1. Cs3 K1 S2 (No. 115): r²SCAN calculated min. direct gap 2.335 eV
2. Al1 Ga1 Pb1 S4 (No. 125): PET-OMAD-S (machine-learned potential) atomic volume 22.6 Å³/atom
3. Al1 Mn2 Mo1 (No. 225), under biaxial strain of -1.5% in the (001) plane: LDA (VWN) electronic density of states near the Fermi level (within about 0.2 eV) 1.352 states/eV per atom, ⟨v$_F$⟩ 1.808 10⁵ m/s, maximum local spin moment 0.000 Bohr magnetons
4. Nb1 Ni2 (No. 63), under biaxial strain of -0.8% in the (001) plane: GGA-PBEsol frequency of the lowest Γ-point optical mode (negative values denote imaginary frequencies) 57.00 cm-1
5. Cd1 I6 Rh1 Tl1 (No. 149): HSE (remark: without LO-TO splitting) highest phonon wavenumber at q = 0 (without LO–TO splitting) 206 cm-1
6. MoRuSi (I4mm): AM05 ΔE$_f$ -0.47 eV per atom
7. NbRh (P2/m): HSE atomic volume 15.5 Å³/atom [observed: NbRh (P4/mmm): volume 15.38 Å³/atom (diffraction)]
8. Be1 Cd2 Hg2 Te5 (No. 1): GGA-PBEsol atomic volume 31.3 Å³/atom
9. Be2 Cd2 S1 Se3 (No. 8): r2SCAN+D3(BJ) hole effective mass m$_h$* harmonically averaged over directions 0.412 m_e
10. Rh3 Sc2 Ti1 (No. 123): PET-OMat-S (machine-learned potential) (remark: without LO-TO splitting) highest phonon wavenumber at q = 0 (without LO–TO splitting) 287 cm-1
11. Cr4 Se5 Te3 (No. 146): GGA-PBEsol atomic volume 19.7 Å³/atom
12. As4 Be1 Si1 Sn1 Zn1 (No. 82): r²SCAN electron effective mass m* 0.29 m_e
13. P1 Sc2 Se1 (No. 123): LDA C13 29.27 GPa, C33 265.8 GPa, C44 48.84 GPa, Poisson's ratio ν$_H$ in the Hill approximation 0.236, isotropic aggregate V$_P$ 6.593 km s⁻¹, shear sound speed (polycrystalline) 3.874 km s⁻¹
14. Ba3 O9 Pb1 Sn2 (No. 164): r²SCAN unit cell dimension a 5.914 Å, c 7.248 Å, calculated density 7.569 g cm⁻³, nearest-neighbor distance averaged over all atoms 2.245 Å
15. Ti3RuAl3Sn2 (P-62m): rev-vdW-DF2 electronic density of states near the Fermi level (within about 0.2 eV) 0.758 states/eV per atom
16. B2 Ga3 P3 Sb2 (No. 160), under biaxial strain of +1% in the (0001) plane: HSE electronic density of states near the Fermi level (within about 0.2 eV) 0.059 states/eV per atom, E$_{strained}$ − E$_{unstrained}$ 2.311 meV per atom, mean biaxial stress (tension positive) 1.837 GPa